DFT results

At the HSE06 level, Y3Ru2Sn in P4/mmm shows an electronic density of states near the Fermi level (within about 0.2 eV) of 0.344 states/eV per atom, a shear modulus (VRH average) of 43.40 GPa, a polycrystalline Young's modulus (Hill) of 113.2 GPa, an elastic constant C11 of 167.1 GPa, an elastic constant C12 of 65.25 GPa and an elastic constant C13 of 74.36 GPa.

According to rev-vdW-DF2, the yttrium aluminum chloride YAlCl6 in C2, No. 5 (+2% biaxial strain in the (001) plane) has a volume per atom of 26.5 A^3/atom.

According to PBEsol, the potassium ytterbium bromide KYbBr3 in Pm-3m, No. 221 has a Poisson's ratio (Voigt–Reuss–Hill average) of 0.288, a longitudinal sound velocity vl (polycrystalline) of 3.087 km s⁻¹, a S-wave velocity of the polycrystalline material of 1.685 km s⁻¹ and a Debye characteristic temperature from elastic data of 172.4 K.

At the PBEsol level, GeSi4C5 in P3m1 (on the lattice of SnSi4C5) shows a shear modulus (VRH average) of 164.0 GPa, a polycrystalline Young's modulus (Hill) of 367.6 GPa, an elastic constant C11 of 407.5 GPa, an elastic constant C12 of 60.23 GPa and an elastic constant C13 of 21.94 GPa.

According to WC, the scandium indium nitride Sc4In3N7 in I4/mmm, No. 139 (at 12 GPa) (remark: doubtful: the gap is so narrow that the bands may be inverted) has a hole effective mass (harmonic mean over directions) of 0.462 mₑ.

According to r2SCAN, HfTi5Ga4 in P4/m has a calculated VBM–CBM gap of 0.00 eV.

According to PBEsol, the Co-Ni compound CoNi7 in Fm-3m, No. 225 has an electronic density of states near the Fermi level (within about 0.2 eV) of 1.562 states/eV per atom, a spin polarisation of the electronic states near the Fermi level of -80.60 % and a largest local spin magnetic moment μ_spin of 1.682 μB.

According to MACE-MPA-0 (machine-learned potential), Ba2PdSe in R-3m has a softest optical mode frequency at q = 0 (negative if unstable) of 62.30 cm^-1.

At the PET-OMat-S (machine-learned potential) level, the iron platinum aluminum carbide Fe2PtAlC in P4/mmm, No. 123 shows a bulk modulus B0 of 174 GPa.

At the r2SCAN level, the Sc-W-Mn compound Sc4WMn5 in P4/mmm, No. 123 (remark: doubtful) shows a softest optical mode frequency at q = 0 (negative if unstable) of 55.41 cm^-1.

According to HSE06+D3, C10H4N2S2 in P-1, No. 2 (+0.5% biaxial strain in the (010) plane) has a calculated VBM–CBM gap of 2.68 eV.

At the r2SCAN level, MnP-type WP in Pnma, No. 62 (+1.8% shear strain between [001] and [100]) shows an electronic density of states near the Fermi level (within about 0.2 eV) of 0.369 states/eV per atom, a ΔE vs. the undeformed cell of 2.730 meV atom⁻¹ and a shear stress component of 3.287 GPa.

At the rev-vdW-DF2 level, ordered VCl0.5I2.5 in Amm2, No. 38 shows a magnetic moment of 0.50 Bohr magnetons per atom.

According to PET-OMat-S (machine-learned potential), Sc4Sb2PSe in P4/mmm, No. 123 has a bulk modulus B0 of 75 GPa.

At the r2SCAN level, the magnesium zinc oxide MgZn2O3 in P3m1, No. 156 (+2.4% uniaxial strain along [11-20], other dimensions held) shows a ⟨dNN⟩ of 1.986 Å, a shortest Mg–neighbor distance in the first coordination shell of 1.975 Å and a largest Mg–ligand distance in the first coordination shell of 1.997 Å.

According to MACE-MPA-0 (machine-learned potential), TiW2CrCo8 in P3m1 has a formation enthalpy of -0.04 eV/atom.

According to r2SCAN, NaAlSiS4 in I-4, No. 82 (on the lattice of AgAlSiS4) has a me* of 0.77 mₑ.

At the r2SCAN level, BaHfSb2O8 in P-3m1 shows a formation enthalpy of -2.29 eV/atom.

According to MACE-MPA-0 (machine-learned potential), Co3In2B2 in Cmmm has a softest optical mode frequency at q = 0 (negative if unstable) of 63.84 cm^-1.

At the r2SCAN level, the bismuth oxide Bi2O3 in P-421c, No. 114 (+1% biaxial strain in the (001) plane, other dimensions held) shows a ⟨dNN⟩ of 2.122 Å, a shortest O–neighbor distance in the first coordination shell of 2.119 Å and a largest O–ligand distance in the first coordination shell of 2.368 Å.

At the PBEsol level, the lanthanum bismuth telluride La4BiTe3 in Cmmm, No. 65 shows a calculated VBM–CBM gap of 0.00 eV.

According to GW (G0W0@HSE06), the sodium bismuth chloride NaBiCl6 in R-3m, No. 166 has a calculated VBM–CBM gap of 3.35 eV.

According to LDA, the calcium aluminum sulfide CaAl2S4 in I422, No. 97 (+1.6% uniaxial strain along [100]) (remark: doubtful) has a hole effective mass (harmonic mean over directions) of 1.104 mₑ.

At the OFR2 level, LaPt4Ag in F-43m shows a calculated VBM–CBM gap of 0.00 eV.

According to SevenNet-0 (machine-learned potential), ordered MnSe0.75S0.25 in P-43m, No. 215 (on the lattice of Mg4Se3S) has a shear modulus (VRH average) of 15.23 GPa, a polycrystalline Young's modulus (Hill) of 41.73 GPa, an elastic constant C11 of 65.61 GPa, an elastic constant C12 of 47.21 GPa, an elastic constant C44 of 21.36 GPa and a Poisson's ratio (Voigt–Reuss–Hill average) of 0.370.

At the PBEsol level, the zirconium osmium silicide Zr2OsSi2 in C2/m, No. 12 shows a bulk modulus B0 of 180 GPa.

When unstrained Fe0.5Ni0.5 (alloy, Fm-3m) is measured, the saturation moment per atom is 1.65 μB (magnetisation). At the PBEsol level, L10 NiFe (+2.25% uniaxial strain along [110], other dimensions held) shows a magnetic moment of 1.60 Bohr magnetons per atom.

At the LDA level, TiMoS2Se2 in P3m1, No. 156 (+3% uniaxial strain along [11-20]) shows a volume per atom of 18.9 A^3/atom.

At the PBEsol+DMFT level, the Co-Cu compound CoCu3 in I4/mmm, No. 139 shows a max. long-lived d moment (PM state) of 1.236 μB, a maximum equal-time d-shell moment of 1.665 μB and a mass enhancement factor of 4.096.

At the PBEsol+DMFT level, Hf2Mn3Fe in R-3m shows a max. long-lived d moment (PM state) of 0.833 μB, a maximum equal-time d-shell moment of 2.180 μB and a mass enhancement factor of 1.857.

According to BEEF-vdW, U3O8 in Cmmm (started as C222) has a largest local spin magnetic moment μ_spin of 0.779 μB.

According to HSE06, Ta4InC2As in P-6m2, No. 187 has an elastic constant C33 of 328.1 GPa, an elastic constant C44 of 152.0 GPa, a Poisson's ratio (Voigt–Reuss–Hill average) of 0.261, a longitudinal sound velocity vl (polycrystalline) of 5.265 km s⁻¹, a S-wave velocity of the polycrystalline material of 2.996 km s⁻¹ and a Debye characteristic temperature from elastic data of 403.9 K.